DFT results

At the LDA level, the (11-20) surface plane of Si2CGe (space group P3m1, #156) (film 8.5 angstroms in thickness) shows a vacuum work function of 4.55 eV.
According to PBE, a (101) film of Hf2Si (about 10 Å thick, with Al for the outermost Si) has a vacuum work function of 3.35 eV.
According to PBE, the (11-20) surface of ZrNbC2 (space group R-3m) (4.9 Å film) has a vacuum work function of 3.66 eV.
According to r2SCAN, the (11-20) surface of AlB2-type YB2 (space group P6/mmm) (9.8 Å film) has a vacuum work function of 3.00 eV.
According to LDA, the (110) surface plane of RhMn (space group Pm-3m, #221) (film 8.4 angstroms in thickness) has a vacuum work function of 5.03 eV.
At the PBEsol level, the (001) surface of Hf2Ti3N5 (space group Immm) (7.6 Å film) shows a vacuum work function of 3.67 eV.
At the PBEsol level, the (11-20) surface plane of Sn2CuAu (space group P-3m1, #164) (film 8.5 angstroms in thickness) shows a vacuum work function of 4.56 eV.
At the LDA level, the (111) surface plane of Mo (space group Im-3m, #229) (film 7.3 angstroms in thickness) (remark: doubtful: the pseudopotential, basis or grid may have caused an error) shows a vacuum work function of 3.74 eV. As measured, it has a work function of 4.4 eV (single crystal, (111) face, thermionic emission).